Computed values

[SevenNet-0 (machine-learned potential)] NiAgIn₄ (I422): average volume per atom = 21.2 Å3/atom
[DFT (PBE)] HfZrGeSnO₈ (I4̄): average volume per atom = 11.3 Å3/atom
[DFT (PBE)] MoRe (P3m1): average volume per atom = 15.5 Å3/atom
[SevenNet-l3i5 (machine-learned potential)] SrPtZn (Ima2): average volume per atom = 22.6 Å3/atom
[MACE-MPA-0 (machine-learned potential)] K₃RbSeS₄ (R3m): average volume per atom = 33.0 Å3/atom
[PET-MAD-S 1.6+D3(BJ) (machine-learned potential)] SiH (P3̄m1): average volume per atom = 16.6 Å3/atom [observed: volume = 17.15 Å³/atom (diffraction)]
[DFT (PBEsol)] Sb₂TiAlO₆ (Pmm2), under 5 GPa pressure: average volume per atom = 11.5 Å3/atom
[MACE-MPA-0 (machine-learned potential)] RuCo2NiSi4 (R-3m), -1.2% uniaxial strain along [11-20]: average volume per atom = 11.2 Å3/atom